Experimentally, Dy2O3 (Ia-3) has a highest zone-centre phonon of 589 cm⁻¹ (powder, Raman). DFT-r2SCAN predicts that B-type dysprosium(III) oxide (remark: without LO-TO splitting) has a top zone-centre optical mode of 622 cm⁻¹.
As measured, BBaBiO4 (phase not stated) has a linear thermal expansion coefficient of 11 10⁻⁶/K (polycrystal, crystallized glass sample). DFT-r2SCAN gives BBaBiO$_{4}$ (Pnma) an average linear thermal expansion coefficient at 100 K of 12.2 ×10⁻⁶ K⁻¹, an average linear thermal expansion coefficient at 200 K of 15.3 ×10⁻⁶ K⁻¹, an average linear thermal expansion coefficient at 300 K of 16.2 ×10⁻⁶ K⁻¹, an average linear thermal expansion coefficient at 400 K of 16.6 ×10⁻⁶ K⁻¹ and an average linear thermal expansion coefficient at 500 K of 16.9 ×10⁻⁶ K⁻¹.